DFT results

formula	symmetry	system	method	remark	theoretical E_g [eV]	experiment
rhombohedral Ag2Te2Se	R-3m	-	hybrid DFT (HSE06)	-	0.00	-
tetragonal LiAlSe2	I-42d	-	G0W0 with spin-orbit coupling	-	4.81	LiAlSe2 (Pna21): band gap = 3.6 eV (powder, optical band gap)
Ge2SiS6	Ibam	-	hybrid DFT (HSE06)	-	2.75	-
triclinic Bi7PdSb24S48	P1	-	hybrid DFT (HSE06)	-	1.16	-
CuGa7Si8O28	P1	-	hybrid DFT (HSE06)	-	1.98	-
GeXe15N16H16O48F32	Cm	-	hybrid DFT (HSE06)	-	3.94	-
orthorhombic RbNbN2	Pbca	-	hybrid DFT (HSE06)	-	2.97	-
Cu2BeSnS4	I-4	-	hybrid DFT (HSE06)	-	1.87	-
cubic Rb3U4O12	Im-3m	-	DFT (r2SCAN)	-	0.00	-
Mg7HgZn8Si16As32	I-4	-	r2SCANh	-	1.91	-
orthorhombic LiVN2	Pna21	-	hybrid DFT (HSE06)	-	2.28	-
CdAlAsSe	R3m	-	hybrid DFT (HSE06)	-	1.96	-
LiSmSe2	I41/amd	-	DD-r2SCANH	4f levels left out	2.67	-
CsAg3Se2	C2/m	-	hybrid DFT (HSE06)	-	0.99	-
La4Co2Sn5	C2/m	-	DFT (r2SCAN)	-	0.00	-
orthorhombic RbCu2TaSe4	Ama2	-	DD-r2SCANH with spin-orbit coupling	-	3.11	-
orthorhombic CuHg2Te3	Imm2	-	DFT (r2SCAN)	-	0.00	-
rhombohedral ordered MgSe0.8S0.2	R-3m	-	hybrid DFT (HSE06)	-	2.74	-
orthorhombic Ca3Mo2O7	Cmc21	-	r2SCANh	-	1.33	-
orthorhombic CrAs	-	spin polarization neglected	r2SCAN+rVV10	-	0.00	CrAs (Pnma): band gap = 0 eV (a metal, no gap)
tetragonal Hg2SnSiP4	I-4	-	hybrid DFT (HSE06)	-	1.25	-
hexagonal Rb2TiSi3O9	P63/m	-	hybrid DFT (HSE06)	-	5.10	-
rhombohedral ordered Ga1.9375Al0.0625O3	R3	-	B3LYP	-	4.70	-
trigonal Na4Ti5O12	-	-	hybrid DFT (HSE06)	-	4.22	-